{"compound": "Ag5Se3", "space_group": "P-1", "method": "r2SCAN meta-GGA", "bulk modulus B [GPa]": 53}
{"compound": "FeIn₃ (111) surface", "space_group": "P4₂/mnm, tetragonal", "method": "r2SCAN+rVV10", "specific surface energy [J m-2]": 0.93}
{"compound": "Y₄SiN₃ (101̄6) surface", "space_group": "P6₃/mmc, hexagonal", "method": "r2SCAN meta-GGA", "specific surface energy [J m-2]": 1.51}
{"compound": "Hf₂Zr₃N₄ (312̄) surface", "space_group": "C2/m, monoclinic", "system": "sites: 1", "method": "RPA, on RPBE's structures", "E_ads(H) from the RPA [eV]": -0.54}
{"compound": "Hf₅Al₂C₃", "space_group": "R3̄m, rhombohedral", "system": "C self-interstitial", "method": "r2SCAN meta-GGA", "E_bind (single C interstitial) [eV]": -0.71, "volume change on inserting one C atom [Å3]": 2.8, "change in total magnetic moment of the cell on adding one C atom [μB]": 0.00}
{"compound": "Ga₃AlP₄", "space_group": "I4̄2m, tetragonal", "system": "H at an interstitial site", "method": "r2SCAN, against HSE06's band edges", "donor ionisation energy (E_C − E_D) [eV]": 1.02, "min(E_T − E_V, E_C − E_T) for the deepest defect level [eV]": 1.02, "acceptor transition level relative to the valence band maximum [eV]": 1.26, "ΔE_form(H_i, q = +1) at the VBM [eV]": 1.04}
{"compound": "Ca₃Ag₃Ga₈ (130) surface", "space_group": "Immm, orthorhombic", "method": "r2SCAN meta-GGA", "electron work function [eV]": 3.97}
{"compound": "Ni₂V₈O₁₅", "space_group": "C2/c, monoclinic", "method": "r2SCAN+U", "calculated VBM–CBM gap [eV]": 0.00}
{"compound": "galena (PbS)", "method": "r2SCAN+rVV10", "bulk modulus B [GPa]": 61, "lab value": "bulk modulus 51 GPa (alpha, rock salt (B1), angle-dispersive powder XRD in DAC)"}
{"compound": "Hf2Ni3Al5", "space_group": "Fm-3m", "method": "r2SCAN meta-GGA", "formation energy per atom [eV/atom]": -0.48}
{"compound": "NbMnCo₄ (111) surface", "space_group": "F4̄3m, cubic", "method": "r2SCAN meta-GGA", "oxygen adsorption energy calculated with the r²SCAN functional [eV]": -1.71, "carbon adsorption energy calculated with the r²SCAN functional [eV]": 1.73, "carbon adsorption energy minus oxygen adsorption energy with the r2SCAN meta-GGA functional [eV]": 3.438}
{"compound": "Sc₅S₆", "space_group": "C2/m, monoclinic", "method": "DFT (PBEsol)", "shear elastic modulus [GPa]": 60, "Young's modulus [GPa]": 147}
{"compound": "Dy3Se4", "space_group": "I-43d", "system": "neutral Se vacancy", "method": "r2SCAN meta-GGA", "remark": "4f moments left out", "total magnetic moment change ΔM upon vacancy formation [μB]": 0.00}
{"compound": "FeCoPd₆", "space_group": "P4/mmm, tetragonal", "method": "r2SCAN meta-GGA", "bulk modulus B [GPa]": 182}
{"compound": "Pd8B", "space_group": "Fm-3m", "method": "r2SCAN meta-GGA", "mass density [g/cm^3]": 11.12, "E_coh per atom [eV/atom]": 4.45, "total density of states (TDOS) at E_F [per eV per atom]": 0.851}
{"compound": "InNb₃O₉ (102) surface", "space_group": "P2₁, monoclinic", "method": "r2SCAN meta-GGA", "remark": "perhaps lowered by a distortion", "specific surface energy [J m-2]": 0.77}